[DFT (PBE)] Si5C3Ge2 in R3m, +1% biaxial strain in the (0001) plane: lattice parameter a = 3.320 Å, lattice parameter c = 44.33 Å, ρ_calc = 3.788 g/cm³, average distance from each atom to its closest neighbor = 2.005 Å, d_min(C–first shell) = 1.897 Å, maximum first-shell bond length around carbon = 1.998 Å
[PBEsol+SOC] In2O in Pn-3m: lowest zone-center optical phonon frequency (negative if imaginary) = -85.88 cm-1
[DFT (PBEsol)] Cd3SnSe2Te2 in C2/m, biaxially strained by +1% in the (001) plane: density of electronic states g(E) within roughly 0.2 eV on either side of the Fermi level = 0.131 states/eV per atom, E(ε) − E(0) = 1.416 meV atom⁻¹, mean in-plane stress σ_∥ (positive = tensile) = 0.976 GPa
[DFT (PBE)] GeSi3O8 in P-4: CBM effective mass = 1.02 m₀
[DFT (PBEsol)] BaSrZr2O6 in Amm2, -3% biaxial strain in the (100) plane: lattice parameter a = 8.439 Å, cell parameter along the b axis = 5.701 Å, lattice parameter c = 5.717 Å, ρ_calc = 6.078 g/cm³, average distance from each atom to its closest neighbor = 2.203 Å, d_min(O–first shell) = 2.019 Å
[DFT (PBEsol)] Ta3GeO8 in I-42m (remark: doubtful): density of electronic states g(E) within roughly 0.4 eV on either side of the Fermi level = 0.330 states/eV per atom
[DFT (PBEsol)] GeSi in Fm-3m: cell volume per atom = 17 Å^3/atom
[rev-vdW-DF2] Te in C2/m, under an applied pressure of 1 GPa (remark: doubtful: it relaxed to a cell whose proportions differ from the given one's by over 8%): cell volume per atom = 33 Å^3/atom; vs expt.: Te (P3121) at ambient pressure: volume 33.99 Å³/atom (diffraction)
[MACE-MPA-0 (machine-learned potential)] NbAlLu4O10 in Cc: modulus of rigidity (Hill average) = 43.60 GPa, isotropic Young's modulus in the Voigt–Reuss–Hill (VRH) scheme = 112.4 GPa, ν_H = 0.289, isotropic aggregate V_P = 4.538 km s⁻¹, transverse wave speed c_T in a polycrystalline solid = 2.471 km s⁻¹, Debye temperature Θ_D from the average sound velocity = 338.6 K
[SevenNet-l3i5+D3(BJ) (machine-learned potential)] NiPtHf2Ge2 in P-4m2: modulus of rigidity (Hill average) = 46.54 GPa, isotropic Young's modulus in the Voigt–Reuss–Hill (VRH) scheme = 127.6 GPa, second-order elastic constant C11 = 227.8 GPa, second-order elastic constant C12 = 118.7 GPa, second-order elastic constant C13 = 140.9 GPa, second-order elastic constant C33 = 233.4 GPa
[HSE06+D3(BJ)] cuprite Cu2O, biaxially strained by -1.5% in the (001) plane: calculated band gap = 2.0 eV; vs expt.: unstrained Cu2O (cuprite, Pn-3m): band gap 2.17 eV
[r2SCAN+D3(BJ)] Ga3InSe4 in P3m1: CBM effective mass = 0.12 m₀
[MACE-MPA-0 (machine-learned potential)] NbGaPb2O6 in P4/mmm, biaxially strained by +1% in the (100) plane: E(ε) − E(0) = 2.282 meV atom⁻¹, mean in-plane stress σ_∥ (positive = tensile) = 2.717 GPa
[DFT (PBEsol)] AlGaInAs3 in Cm, uniaxial strain ε = -1% along [001]: CBM effective mass = 0.04 m₀
[PET-OMat-S (machine-learned potential)] Pb3Co6TiSi3 in P3m1: second-order elastic constant C44 = 35.42 GPa, ν_H = 0.377, isotropic aggregate V_P = 4.478 km s⁻¹, transverse wave speed c_T in a polycrystalline solid = 1.988 km s⁻¹, Debye temperature Θ_D from the average sound velocity = 272.4 K
[PBE+D3(BJ)] GaInSeTe in P-6m2 (remark: doubtful: the gap is so narrow that the bands may be inverted): hole conductivity effective mass (directional harmonic mean) = 0.077 m₀
[r2SCAN+rVV10] AlGa3Ni2La2 in Amm2, ε_biax = +3% in the (010) plane, all other strains zero: density of electronic states g(E) within roughly 0.2 eV on either side of the Fermi level = 0.646 states/eV per atom, E(ε) − E(0) = 22.30 meV atom⁻¹, mean in-plane stress σ_∥ (positive = tensile) = 5.819 GPa
[DFT (PBE)] CuInO in Aem2, uniaxial strain ε = -3% along [100]: cell volume per atom = 18 Å^3/atom
[DFT (PBE)] Al2AgTi in R3m, constrained to the TiCuAl2 lattice: calculated band gap = 0.0 eV
[DFT (PBE)] PtBe5 in F-43m (remark: doubtful: the gap is so narrow that the bands may be crossed or inverted): calculated direct band gap = 0.758 eV
[CHGNet 0.3.0 (machine-learned potential)] H2PbAlO2F3 in P-1, biaxially strained by +1.2% in the (001) plane: E(ε) − E(0) = 0.785 meV atom⁻¹, mean in-plane stress σ_∥ (positive = tensile) = 0.902 GPa
[DFT (PBEsol)] TaTiSi4 in C2/m: d_min(Ti–first shell) = 2.569 Å, maximum first-shell bond length around titanium = 2.830 Å
[r2SCAN+rVV10] YScO3 in R32 (remark: doubtful): CBM effective mass = 2.47 m₀
[DFT (PBEsol)] In6P3As2Sb in P-4m2, +3% shear strain between [100] and [001]: E(ε) − E(0) = 2.690 meV atom⁻¹, shear stress = 1.043 GPa
[BLYP] BaYMn2O5 in P4/mmm, +1.2% uniaxial strain along [001] (remark: not the ground state): calculated band gap = 0.0 eV
[PET-MAD-S 1.6 (machine-learned potential)] AlScO3 in R3c, under an applied pressure of 2.5 GPa (remark: without LO-TO splitting): highest-frequency Γ mode without LO–TO splitting = 740 cm-1
[DFT (PBEsol)] half-Heusler ScAuSn in F-43m: ν_H = 0.301, isotropic aggregate V_P = 4.209 km s⁻¹, transverse wave speed c_T in a polycrystalline solid = 2.246 km s⁻¹, Debye temperature Θ_D from the average sound velocity = 265.9 K
[rev-vdW-DF2] Mo2S3Se in Imm2: hole conductivity effective mass (directional harmonic mean) = 0.836 m₀
[DFT (PBE)] Rb3BrI2 in P-3m1: hole conductivity effective mass (directional harmonic mean) = 1.516 m₀, modulus of rigidity (Hill average) = 5.27 GPa, isotropic Young's modulus in the Voigt–Reuss–Hill (VRH) scheme = 13.46 GPa, second-order elastic constant C11 = 16.64 GPa, second-order elastic constant C12 = 5.78 GPa
[r2SCAN meta-GGA] MoWS6 in P4/mmm: ρ_calc = 3.867 g/cm³, average distance from each atom to its closest neighbor = 2.327 Å, lattice parameter a = 4.661 Å, lattice parameter c = 9.331 Å, average S-site bond length (2 nearest neighbors) = 2.331 Å
[PET-OMat-S (machine-learned potential)] GaCa4LiAs4 in Cm, uniaxial strain ε = +2.4% along [001]: lowest zone-center optical phonon frequency (negative if imaginary) = 77.26 cm-1
[DFT (PBEsol)] GaBO2S in Ima2, [010], [001] shear strain component = +2.4%: calculated direct band gap = 2.233 eV